Calculations on rutile nickel fluoride (space group P42/mnm, #136) with PBEsol yield a volume of 10.9 Å³ per atom. As measured, it has a volume of 11.11 Å³/atom (diffraction).

Calculations on α-quartz beryllium fluoride (+0.75% [11-20]/[0001] shear strain) with HSE06@PBE yield a calculated band gap of 10.43 eV.